Calculated properties

crystal; symmetry; system; functional; remark; result; lab value
Zr2FeZn3; R-3m; -; MACE-MPA-0 (machine-learned potential); -; average volume per atom 16.1 Å³ per atom; -
triclinic Cu2InBTe2Se2; No. 1; -; HSE06; -; "unit cell dimension a 5.752 Å; b-axis lattice constant 5.764 Å; cell length c 6.886 Å; mass per unit volume 5.927 g cm⁻³; average distance from each atom to its closest neighbor 2.299 Å"; -
monoclinic Sr4SeS5; No. 8; -; PBEsol; -; ε_s 21.2; -
Sr2ZnO2Br2; C2/m; -; MACE-MPA-0 (machine-learned potential); -; average volume per atom 22.4 Å³ per atom; -
CaPtAl2; R3m; on the lattice of BaPtAl2; PBEsol; -; "average DOS within approximately ±0.2 eV of the Fermi level 0.504 states/eV per atom; average v_F 6.103 10⁵ m/s; intraband plasma frequency ω_p (isotropic average) 5.055 eV; intraband plasma energy for polarisation parallel to the basal plane 5.287 eV; Drude plasma energy ħω_p along the c axis 4.554 eV; mean ρ_0 × λ over crystal directions 14.27 10⁻¹⁶ Ω m²"; -
beta-MoGe2; -; -; PBEsol; -; average volume per atom 14.8 Å³ per atom; MoGe2 (Pnma): volume = 15.65 Å³/atom (diffraction)
tetragonal BeCdO2; No. 122; external pressure of 12 GPa; PBEsol+D3(BJ)-ATM; without LO-TO splitting; ω_max(Γ) 819 1/cm; -
orthorhombic HfV3N2; No. 38; -; r2SCAN+rVV10; -; formation enthalpy -1.07 eV atom⁻¹; -